Computed values

At the r2SCAN meta-GGA level, cubic Li2CuAl (F-43m, #216) shows a mass density of 3.19 g/cm³, a cohesive energy of 2.83 eV atom⁻¹ and a total density of states (TDOS) at EF of 0.311 per eV per atom.

At the r²SCAN+rVV10 level, triclinic CsCa2Cl5 (P-1, #2) shows a shear modulus G of 5 GPa and a Young's modulus (Y) of 14 GPa.

According to r2SCAN meta-GGA, monoclinic Na2ZnSnO4 (Pc, #7) has a bulk elastic modulus of 69 GPa.

According to r2SCAN meta-GGA, hexagonal YCuAl (P-62m, #189) has a mass density of 5.22 g/cm³, an energy relative to competing phases of -49 meV/atom, a cohesive energy of 4.36 eV atom⁻¹ and a total density of states (TDOS) at EF of 0.60 per eV per atom.

At the r²SCAN+rVV10 level, tetragonal BiCuI4 (P4_122, #91) shows a formation energy from the elements of -0.4 eV atom⁻¹.

At the r2SCAN meta-GGA level, hexagonal KTi3Mo10S26 (P-6, #174) shows a mass density of 3.30 g/cm³, an energy relative to competing phases of 77 meV/atom, a cohesive energy of 4.76 eV atom⁻¹ and a total density of states (TDOS) at EF of 0.16 per eV per atom.

According to r2SCAN meta-GGA, monoclinic BiMg2AlMo6O24 (Pc, #7) has a formation energy from the elements of -2.2 eV atom⁻¹.

According to r²SCAN+rVV10, the (111) surface plane of cubic Sr4SiP4 (P-43n, #218) (remark: may be polar) has a surface energy σ of 1.2 J/m2.

At the r2SCAN meta-GGA level, the (110) surface plane of cubic Sc4MgCu3 (Im-3m, #229) shows a surface energy σ of 1.2 J/m2.

At the RPBE level, the (001) surface of Sc5Se5S3 (P21) shows a RPBE adsorption energy of H of 0.30 eV, an energy of adsorption of OH (GGA-RPBE) of 0.02 eV and a RPBE-calculated ΔE_ads(H) − ΔE_ads(OH) of 0.28 eV.

At the r2SCAN meta-GGA level, orthorhombic HgZn34PtTe36 (Pmm2, #25) shows an average volume per atom of 29 Å³/atom.

At the r2SCAN meta-GGA level, triclinic Gd16CoSi7O40 (P1, #1) shows a shear modulus G of 55 GPa and a Young's modulus (Y) of 146 GPa.

According to HSE06 hybrid DFT, monoclinic FeSbS (P2_1/c, #14) has a calculated minimum vertical gap between the valence and conduction bands of 1.70 eV and a calculated electronic band gap Eg with SOC included of 1.32 eV.

At the r2SCAN meta-GGA level, rhombohedral Ta6Al7 (R-3m, #166) shows an average volume per atom of 16 Å³/atom.

At the r²SCAN+rVV10 level, hexagonal Sc2VTe3 (P6_3/mcm, #193) shows a site magnetic moment (max.) of 2.62 μB, a saturation magnetization of 0.00 T, an unsigned degree of spin polarisation at EF of 0.00 % and an energy of the lowest non-ferromagnetic order relative to the ferromagnetic state of -86 meV per magnetic atom.

At the r2SCAN meta-GGA level, tetragonal NbSiO4 (I4_1/amd, #141) shows a formation energy from the elements of -2.8 eV atom⁻¹.

According to RPBE, the (201) surface plane of tetragonal CaEu2Ag2 (P4/mbm, #127) (remark: on (201), with the saddle 0.66 eV below the gas) has a RPBE activation energy for N2 dissociation from the gas phase of 0.00 eV.

According to r2SCAN meta-GGA, monoclinic Sc6B8NF (P2_1/m, #11) has an average volume per atom of 11 Å³/atom.

At the r²SCAN+rVV10 level, MgPd2Te6 (R-3) shows a mass density of 7.15 g/cm³, an energy relative to competing phases of 86 meV/atom, a cohesive energy of 3.24 eV atom⁻¹ and a total density of states (TDOS) at EF of 0.39 per eV per atom.

In the lab, HgSe (F-43m) shows a band gap of 0.0 eV (zero-gap material). According to r²SCAN+rVV10, cinnabar-type HgSe (P3121) has a calculated band-gap energy of 1.0 eV.

At the r2SCAN meta-GGA level, the (100) surface plane of orthorhombic CdZn3In2Al2As4S4 (Cmm2, #35) shows a surface energy σ of 0.6 J/m2.

When ZrO2 (P42/nmc) is measured, the volume is 11.13 Å³/atom (diffraction). According to r2SCAN meta-GGA, t-ZrO2 has an average volume per atom of 11 Å³/atom.

According to r²SCAN+rVV10, orthorhombic Be3Ge2SiAs6 (Fdd2, #43) has a total magnetic moment per atom of 0.0 μB/atom.

At the r2SCAN meta-GGA level, LaRuSi2 (Cmcm) shows a shear modulus G of 71 GPa and a Young's modulus (Y) of 177 GPa.

At the r2SCAN meta-GGA level, trigonal Y3NiSb3 (P3m1, #156) shows a shear modulus G of 45 GPa and a Young's modulus (Y) of 113 GPa.

According to r2SCAN meta-GGA, the (101) surface plane of orthorhombic NiPd3Cu2In2 (Fmmm, #69) (spin-restricted) has a surface energy σ of 1.4 J/m2.

At the r2SCAN meta-GGA level, trigonal Ta2Zn2N (P-3m1, #164) shows a total magnetic moment per atom of 0.0 μB/atom.

According to HSE06 hybrid DFT, tetragonal AgBiF4 (I4_1/amd, #141) has a calculated minimum vertical gap between the valence and conduction bands of 4.86 eV and a calculated electronic band gap Eg with SOC included of 4.13 eV.

At the r2SCAN meta-GGA level, YB2C (Pbam) shows a shear modulus G of 148 GPa and a Young's modulus (Y) of 350 GPa.

At the r²SCAN+rVV10 level, the (113) surface plane of monoclinic Cu2Te3 (C2/m, #12) shows a vacuum work function of 5.0 eV.

According to r²SCAN+rVV10, the (001) surface of Mg2HgTe3 (Pnnm) has a semilocal IP of 5.60 eV and a CBM depth below vacuum (semi-local functional) of 4.04 eV.

At the r2SCAN meta-GGA level, tetragonal TaIr5Zn2 (I4/mmm, #139) shows a shear modulus G of 144 GPa and a Young's modulus (Y) of 367 GPa.